First-principles data

HfTi2C3 in I4/mmm, #139 was studied in PBEsol, where its bulk modulus B equals 254 GPa.

Within optB88-vdW, gallium(III) antimonide is found to have a volume per atom of 30.5 A^3/atom.

When HgSe (sphalerite, F-43m) at ambient pressure is measured, the Debye temperature is 153 K (0 K). zinc blende mercuric selenide in F-43m, #216 (under an applied pressure of 8 GPa) was studied in PBEsol, where its polycrystalline P-wave velocity equals 3.314 km/s, its polycrystalline transverse sound velocity equals 0.896 km/s and its elastic Debye temperature θD equals 103.0 K.

alpha-tantalum metal (under an applied pressure of 12 GPa) was studied in WC, where its D(E) averaged from about 0.2 eV below to about 0.2 eV above EF equals 1.240 states/eV per atom and its Fermi-surface average of vF equals 6.508 10⁵ m/s.

As measured, BeO (P63mc) has a bulk modulus of 220.1 GPa (adiabatic). wurtzite BeO in P63mc was studied in PBEsol, where its bulk modulus B equals 217 GPa.

Within PBEsol, In3PSb2 in Imm2, #44 is found to have a ΔHf of -0.09 eV atom⁻¹.

3C-carborundum was studied in r2SCAN, where its energy relative to the P63mc (form 1) phase equals 1.15 meV/atom.

ScAuGe in P6_3mc, #186 (under biaxial strain of -0.5% in the (0001) plane) was studied in PBE (remark: doubtful), where its D(E) averaged from about 0.2 eV below to about 0.2 eV above EF equals 0.179 states/eV per atom.

Experimentally, unstrained PbSe (Fm-3m) has a volume of 28.67 Å³/atom (298 K, diffraction). rock salt lead(II) selenide in Fm-3m, #225 (ε_[001] = -1%, uniaxial) was studied in GFN1-xTB (tight binding), where its volume per atom equals 25.7 A^3/atom.

c-boron nitride (-4.5% biaxial strain parallel to (001), zero out-of-plane strain) was studied in GFN1-xTB (tight binding), where its wavenumber of the lowest-lying optical phonon at the Brillouin zone centre (negative if imaginary) equals 1111 cm⁻¹.

Within PBEsol, MoWC2 in Pmm2, #25 (1/1 superlattice) is found to have a D(E) averaged from about 0.4 eV below to about 0.4 eV above EF of 0.190 states/eV per atom, an orientationally averaged unscreened plasma frequency of 3.773 eV and a product of resistivity and electron mean free path, averaged over directions of 19.66 10⁻¹⁶ Ω m².

Within PET-OMAD-S (machine-learned potential), TiTaNbAl5 in P4/mmm, #123 is found to have a Voigt–Reuss–Hill shear modulus of 70.20 GPa, an E_Hill of 176.2 GPa, a C11 of 175.8 GPa, a C12 of 114.2 GPa, a C13 of 73.54 GPa and a C33 of 205.9 GPa.

SrCd2As2 in P-3m1, #164 was studied in PET-OMAD-S (machine-learned potential) (remark: without LO-TO splitting), where its highest optical phonon frequency at Γ equals 167 cm⁻¹.

CaRu2P2 in I4/mmm, #139 was studied in PET-OMat-S (machine-learned potential), where its volume per atom equals 16.3 A^3/atom.

Within LDA, zinc-blende BeS in F-43m (+1.6% uniaxial strain along [111]) is found to have a harmonic average of the effective mass of holes over crystal directions of 0.454 m_e, an E_strain of 2.149 meV/atom and a uniaxial tensile stress (negative in compression) of 3.143 GPa.

In experiments on MgRh (Pm-3m), a = 3.099 Å (X-ray powder diffraction). Within PBEsol, CsCl-type MgRh in Pm-3m is found to have a volumetric mass density of 7.210 g/cm^3, a mean nearest-neighbor separation of 2.670 Å, a lattice parameter a of 3.083 Å and a mean distance d_avg of the 8 nearest atoms from the Rh site of 2.670 Å.